DFT results

Task: estimate the GW (G0W0 from PBE) result for HfTi2GeO8 [Pmm2].
Answer: computed band gap E_g 3.89 eV

Task: estimate the AM05 result for W2MoGe2Si4 [Cm] (remark: doubtful: it includes the strain energy of another functional's geometry).
Answer: ΔH_f -0.40 eV atom⁻¹

Task: estimate the LAK result for NaFe4BiO8 [R3m] (remark: not the ground state; doubtful: it includes the strain energy of another functional's geometry).
Answer: ΔH_f -1.57 eV atom⁻¹

Task: estimate the Tersoff (force field) result for Ge3Si7 [R3m] (-1% biaxial strain in the (0001) plane).
Answer: strain energy per atom 2.676 meV/atom and average in-plane stress (σ_xx + σ_yy)/2 (tensile > 0) -2.101 GPa

Q: What does DFT-PBE give for LaNi8Zn3 [I4_1/amd]?
A: The V/N is 13.4 A^3/atom.

Task: estimate the MACE-MPA-0 (machine-learned potential) result for RuCo3Si4 [R3] (+1.5% biaxial strain in the (10-10) plane).
Answer: strain energy per atom 6.602 meV/atom and average in-plane stress (σ_xx + σ_yy)/2 (tensile > 0) 6.003 GPa

Q: What does DFT-PBEsol give for a nanosheet of GeSe (germanium selenide)?
A: The average in-plane Young's modulus of the sheet is 47.20 N/m.

Task: estimate the DFT-PBEsol result for CdZn3SO3 [Pm] (+1.5% biaxial strain in the (001) plane) (remark: without LO-TO splitting).
Answer: ω_max(Γ) 523 cm⁻¹

Task: estimate the HSEsol result for α-lead(II) oxide [P4/nmm].
Answer: computed band gap E_g 1.93 eV
In experiments on it, the band gap is 1.9 eV (tetragonal, indirect).

Q: What does DFT-PBE give for Sn2GeSi [P3m1] (+1% uniaxial strain along [0001])?
A: The average Poisson strain is -0.283 %.

Q: What does PET-OMAD-S+D3(BJ) (machine-learned potential) give for CdI2-type tin diselenide?
A: The C44 is 15.42 GPa and the Poisson's ratio (Voigt–Reuss–Hill average) is 0.320.

Q: What does DFT-PBE give for SrFeCO2 [P4/mmm] (spins alternating (110) planes)?
A: The density ρ is 5.246 g/cc and the mean nearest-neighbor separation is 2.077 Å.

Task: estimate the DFT-r2SCAN result for ScAl3O6 [R3] (+2.4% uniaxial strain along [0001]).
Answer: V/N 9.3 A^3/atom

Q: What does PET-OMAD-S (machine-learned potential) give for rock-salt LaP [Fm-3m] (+1.5% biaxial strain in the (001) plane)?
A: The softest optical mode frequency at q = 0 (negative if unstable) is 124.8 cm⁻¹.

Task: estimate the WC result for MgSiO3 [R3c] (+2.4% biaxial strain in the (0001) plane).
Answer: hole conductivity effective mass (directional harmonic mean) 1.825 m0

Q: What does DFT-PBE give for Mg3Zn5O8 [Imm2] (-0.75% biaxial strain in the (010) plane)?
A: The longest O–X distance (X = first-shell neighbor) is 2.053 Å and the out-of-plane strain normal to (010) is 0.741 %.

Q: What does EAM (force field) give for Fe5Co2Ni3 [P4/mmm]?
A: The G_H is 47.81 GPa, the Young's modulus (Voigt–Reuss–Hill average) is 128.8 GPa, the C11 is 254.0 GPa, the C12 is 38.58 GPa, the C13 is 127.3 GPa and the C33 is 168.7 GPa.

Q: What does GFN1-xTB (tight binding) give for Ge3Si [P-4m2] (+2% uniaxial strain along [001])?
A: The softest optical mode frequency at q = 0 (negative if unstable) is 72.38 cm⁻¹.

Task: estimate the DFT-PBEsol result for ScCu2AlO4 [P-3m1].
Answer: G_H 56.46 GPa, Young's modulus (Voigt–Reuss–Hill average) 151.5 GPa, C11 230.8 GPa, C12 79.23 GPa and C13 108.1 GPa

Q: What does DFT-PBEsol give for Ge4SeSTe2 [P2/m]?
A: The density ρ is 5.958 g/cc, the mean nearest-neighbor separation is 2.788 Å, the a is 6.931 Å, the unit-cell edge length b is 4.024 Å, the c-axis lattice parameter is 6.966 Å and the β angle of the conventional unit cell is 109.6 degrees.

Task: estimate the PET-MAD-S 1.6 (machine-learned potential) result for TaCu [R-3m].
Answer: V/N 15.2 A^3/atom

Task: estimate the DFT-PBE result for Si (silicon) [Pm-3m].
Answer: DOS near E_F (about ±0.2 eV) 0.433 states/eV per atom, average band velocity magnitude at E_F 13.25 10⁵ m/s, G_H 27.34 GPa, Young's modulus (Voigt–Reuss–Hill average) 75.22 GPa, C11 193.6 GPa and C12 54.16 GPa
As measured, Si (Fd-3m) has a shear modulus of 66.2 GPa and a Young's modulus of 162 GPa.

Task: estimate the PET-MAD-S 1.6 (machine-learned potential) result for Ta2NbN3 [P-62m].
Answer: V/N 11.4 A^3/atom

Task: estimate the rev-vdW-DF2 result for 2H-WS2 [P63/mmc].
Answer: a 3.170 Å, c-axis lattice parameter 12.40 Å, density ρ 7.633 g/cc and mean nearest-neighbor separation 2.416 Å
Experiment gives it a = 3.153, c = 12.323 Å (2H, X-ray diffraction) and a density of 7.7325 g/cm³ (tungstenite, X-ray).

Task: estimate the DFT-HSE06 result for InGaSb2 [P3m1] (+2% biaxial strain in the (0001) plane) (remark: doubtful: the step to a band edge, which was taken from another method's bands, may not hold here).
Answer: computed band gap E_g 0.00 eV
Experimentally, unstrained Ga0.5In0.5Sb (alloy, F-43m) has a band gap of 0.43 eV.

Q: What does GFN1-xTB (tight binding) give for a nanosheet of MoSSe (+0.5% biaxial strain in its plane)?
A: The strain energy per atom is 0.466 meV/atom and the avg. in-plane σ_2D (tension > 0) is 0.476 N/m.

Q: What does DFT-PBEsol give for TiMo2 [Fmmm] (+2% uniaxial strain along [010])?
A: The DOS near E_F (about ±0.2 eV) is 1.051 states/eV per atom and the average band velocity magnitude at E_F is 4.553 10⁵ m/s.

Task: estimate the DFT (LDA) result for BVCSi [R3m].
Answer: V/N 8.9 A^3/atom

Q: What does DFT-PBE give for ZnCdSe2 [P3m1]?
A: The CBM effective mass is 0.07 m0.

Q: What does DFT-PBE give for Ga3PAs2 [P3m1] (on the lattice of In3PAs2)?
A: The B_0 is 17 GPa.

Q: What does LAK give for SnGeSi2O8 [Cmm2] (-2% biaxial strain in the (001) plane)?
A: The hole conductivity effective mass (directional harmonic mean) is 1.399 m0, the strain energy per atom is 11.32 meV/atom and the average in-plane stress (σ_xx + σ_yy)/2 (tensile > 0) is -9.666 GPa.

Task: estimate the DFT (LDA) result for MgZrO3 [P4mm].
Answer: ΔH_f -3.13 eV atom⁻¹